{"formula": "HfSnS2Te2", "case": "freestanding sheet", "xc": "r²SCAN", "theoretical energy band gap [eV]": 0.0}
{"formula": "BaSc2NbO6", "sg": "No. 155", "xc": "SevenNet-l3i5 (machine-learned potential)", "average volume per atom [A^3/atom]": 14}
{"formula": "Ga2AlB3N6", "sg": "No. 156", "xc": "r2SCAN+rVV10", "density of states N(E) averaged over approximately EF ± 0.4 eV [states/eV per atom]": 0.239}
{"formula": "MgCr2O4", "sg": "No. 227", "case": "-0.8% [111] uniaxial strain", "xc": "PBEsol", "remark": "not the ground state", "average volume per atom [A^3/atom]": 10, "experiment": "unstrained MgCr2O4 (Fd-3m): volume = 10.32 Å³/atom (293 K, diffraction)"}
{"formula": "SrCaSn2O6", "sg": "No. 123", "xc": "PBE", "electron effective mass m* [m_e]": 0.19}
{"formula": "LaLu2ScO6", "sg": "P3m1", "xc": "MACE-MPA-0 (machine-learned potential)", "average volume per atom [A^3/atom]": 13}
{"formula": "SrZrO3", "sg": "No. 74", "xc": "PBE", "ΔEf [eV atom⁻¹]": -3.3, "experiment": "SrZrO3 (orthorhombic perovskite, Pnma): formation enthalpy = -1768 kJ/mol (powder, 298.15 K, emf third-law analysis combined with binary oxide data)"}
{"formula": "YScSi2O7", "sg": "No. 12", "case": "ordering with C2 symmetry, 67% of pairs unlike", "xc": "PBEsol", "remark": "doubtful", "mh* (harmonic average over directions) [m_e]": 2.801}
{"formula": "KSnF3", "sg": "Pm-3m", "xc": "PBE", "remark": "doubtful", "electron effective mass m* [m_e]": 0.42}
{"formula": "ZrNb3C4", "sg": "No. 166", "xc": "PBEsol", "density of states N(E) averaged over approximately EF ± 0.2 eV [states/eV per atom]": 0.335}
{"formula": "Cu2In2SSe3", "sg": "No. 5", "xc": "rSCAN", "remark": "doubtful: it includes the strain energy of another functional's geometry", "ΔEf [eV atom⁻¹]": -0.6}
{"formula": "SnGe", "sg": "C2/m", "case": "+3% biaxial strain in the (010) plane", "xc": "rSCAN", "remark": "doubtful", "mean Fermi velocity ⟨vF⟩ [10⁵ m/s]": 10.02}
{"formula": "1T-HfSe2", "case": "(0001) biaxial strain, ε = -1.5%", "xc": "r2SCAN+rVV10", "elastic strain energy [meV per atom]": 5.620, "half-trace of the in-plane stress tensor (compression negative) [GPa]": -2.375}
{"formula": "Ba2AuInCl8", "sg": "No. 99", "case": "at 2 GPa", "xc": "PBE+D3(BJ)", "remark": "doubtful", "density of states N(E) averaged over approximately EF ± 0.4 eV [states/eV per atom]": 0.188}
{"formula": "hübnerite (MnWO4)", "case": "(100) biaxial strain, ε = +1.5%", "xc": "PBEsol", "average volume per atom [A^3/atom]": 11, "experiment": "unstrained MnWO4 (P2/c): volume = 11.58 Å³/atom (diffraction)"}
{"formula": "ordered Ga0.75Al0.25", "sg": "No. 139", "case": "at 16 GPa", "xc": "LDA", "remark": "doubtful", "mean Fermi velocity ⟨vF⟩ [10⁵ m/s]": 15.44}
{"formula": "PbRu2SnO6", "sg": "No. 123", "case": "at 2 GPa", "xc": "SevenNet-l3i5 (machine-learned potential)", "average volume per atom [A^3/atom]": 13}
{"formula": "TiCo2Al", "sg": "P4/mmm", "xc": "r²SCAN", "average volume per atom [A^3/atom]": 12}
{"formula": "Cs2PbSnICl5", "sg": "No. 47", "xc": "PET-MAD-S 1.6+D3(BJ) (machine-learned potential)", "average volume per atom [A^3/atom]": 38}
{"formula": "LiGe2N3", "sg": "No. 36", "xc": "LDA", "theoretical energy band gap [eV]": 3.0, "experiment": "band gap = 4.16 eV"}
{"formula": "ordered Ge0.5Si0.5O2", "sg": "No. 20", "case": "+2% [001] uniaxial strain", "xc": "PBE", "mh* (harmonic average over directions) [m_e]": 2.588}
{"formula": "Sc2SeTe2", "sg": "No. 187", "case": "(0001) biaxial strain, ε = -2%", "xc": "PBE", "relative change in the (0001) interplanar spacing [%]": 0.385}
{"formula": "TiNiGa", "sg": "No. 189", "xc": "PBEsol", "lattice parameter a [angstrom]": 6.705, "lattice parameter c [angstrom]": 3.105, "crystal density [g/cm^3]": 7.263, "mean nearest-neighbor separation [angstrom]": 2.474, "experiment": "a = 6.798, c = 3.167 Å (diffraction)"}
{"formula": "Ti2Mo2Ge3Si5", "sg": "No. 38", "xc": "revTPSS", "remark": "doubtful: it includes the strain energy of another functional's geometry", "ΔEf [eV atom⁻¹]": -0.5}